When MoCuN<sub>2</sub> (P6<sub>3</sub>/mmc, hexagonal) is calculated with DFT (PBE), the magnetic moment is 0.1 μB/atom. We ran PBE+U on EuGe<sub>6</sub>C<sub>8</sub> (Imm2, orthorhombic) and found that its volume is 14 Å³/atom. We ran DFT (PBEsol) on NbTiSe<sub>4</sub> (Cmmm, orthorhombic) and found that its formation energy is -0.8 eV/atom. When Ti2NbVN4 (C2/m) (+0.8% biaxial strain in the (100) plane) is calculated with DFT (PBEsol), the volume is 10 Å³/atom. When Co2PtNiSi4 (Pm) (+1.2% uniaxial strain along [010]) is calculated with r2SCAN meta-GGA, the lattice constant a is 5.126 Å, the lattice constant b is 3.376 Å, the lattice constant c is 5.802 Å, the density is 8.003 g/cm³, the mean distance to the nearest neighbour is 2.280 Å and the shortest distance from Ni to its first shell of neighbours is 2.325 Å. When Cu<sub>3</sub>Ca<sub>2</sub>O<sub>4</sub>Cl<sub>2</sub> (I4/mmm, tetragonal) is calculated with DFT (PBEsol) (remark: doubtful: it includes the strain energy of another functional's geometry), the formation energy is -1.5 eV/atom. When RuCoGeSi (Pmm2, orthorhombic) (at the lattice parameters of CoNiGeSi) is calculated with rev-vdW-DF2 (remark: doubtful: it relaxed to a cell whose proportions differ from the given one's by over 8%), the calculated band gap is 0.0 eV. When Au3VSe3S (R3m) is calculated with DFT (PBE), the hole mass (harmonic mean over directions) is 0.425 m_e, the shear modulus (Hill average) is 14.76 GPa, the Young's modulus (Hill average) is 38.41 GPa, the elastic constant C11 is 49.94 GPa and the elastic constant C12 is 20.79 GPa. When alpha-caesium tin iodide (Pm-3m, cubic) (+1.6% [001] uniaxial strain) is calculated with r2SCAN meta-GGA, the volume is 49 Å³/atom. When unstrained CsSnI3 (Pnma) is measured, the volume is 43.59 Å³/atom (300 K, diffraction). We ran AM05 on ordered Ta<sub>0.5</sub>Nb<sub>0.5</sub>Ru (P4/mmm, tetragonal) (-3.6% (001) biaxial strain) and found that its mean in-plane stress, positive in tension is -12.49 GPa. When TiScLa<sub>2</sub>O<sub>6</sub> (P4/mmm, tetragonal) (P = 8 GPa) is calculated with DFT (PBE) (remark: doubtful), the largest spin moment on one atom is 0.149 μB. When rock-salt PbTe (Fm-3m) (-1.2% uniaxial strain along [001]) is calculated with MACE-MPA-0 (machine-learned potential), the volume is 35 Å³/atom. Experimentally, unstrained PbTe (Fm-3m) has a volume of 33.60 Å³/atom (diffraction). We ran DFT (PBEsol) on WMoN2 (P-6m2) (+1.2% biaxial strain in the (0001) plane) and found that its lattice constant a is 2.866 Å, its lattice constant c is 22.57 Å, its density is 12.74 g/cm³, its mean distance to the nearest neighbour is 2.166 Å, its shortest distance from N to its first shell of neighbours is 2.156 Å and its longest distance from N to its first shell of neighbours is 2.191 Å. When ordered Zn<sub>2</sub>Sn<sub>0.5</sub>Si<sub>0.5</sub>O<sub>4</sub> (I-4, tetragonal) (-1% (110) biaxial strain) is calculated with DFT (PBEsol) (remark: without LO-TO splitting), the highest zone-center phonon is 857 cm-1. When B<sub>2</sub>NP (P3m1, trigonal) (-1% (11-20) biaxial strain) is calculated with DFT-LDA, the energy relative to the unstrained cell is 3.406 meV/atom and the mean in-plane stress, positive in tension is -6.530 GPa. We ran HSE06@PBE on AlB<sub>3</sub>N<sub>3</sub>P (Pmm2, orthorhombic) and found that its calculated band gap is 2.3 eV. We ran DFT (PBE) on KLi6BiO6 (R-3m) and found that its hole mass (harmonic mean over directions) is 1.727 m_e. We ran DFT-LDA on Bi<sub>2</sub>Mg<sub>2</sub>Ba (P-3m1, trigonal) (-1.2% [0001] uniaxial strain) and found that its lowest optical phonon at the zone centre (negative if imaginary) is 52.65 cm⁻¹. We ran DFT (PBEsol) on delafossite CuAlO2 (R-3m) (remark: doubtful) and found that its hole mass (harmonic mean over directions) is 2.001 m_e. In the lab, CuAlO2 (R-3m) shows a hole mass of 0.6 m_e (delafossite 3R, single crystal, in the basal plane, 300 K, ARPES). We ran r2SCAN meta-GGA on GdKO<sub>2</sub> (R-3m, rhombohedral) and found that its largest spin moment on one atom is 6.750 μB. We ran DFT (PBEsol) on GaScYN<sub>3</sub> (P3m1, trigonal) and found that its volume is 12 Å³/atom. We ran revTPSS on Pd2Ge (P63/mmc) (on the lattice of Pd2Si) and found that its density of states within about 0.2 eV of the Fermi level is 0.460 states/eV per atom. We ran PET-OMat-S (machine-learned potential) on ordered Ga<sub>0.6</sub>Al<sub>0.4</sub>N (R3m, rhombohedral) ((0001)-plane biaxial strain: +1.5%, cell clamped out of plane) and found that its energy relative to the unstrained cell is 7.049 meV/atom and its mean in-plane stress, positive in tension is 6.425 GPa. When Mg2PdZn (P4/mmm) is calculated with DFT-LDA (remark: doubtful), the mean Fermi velocity is 9.730 10⁵ m/s.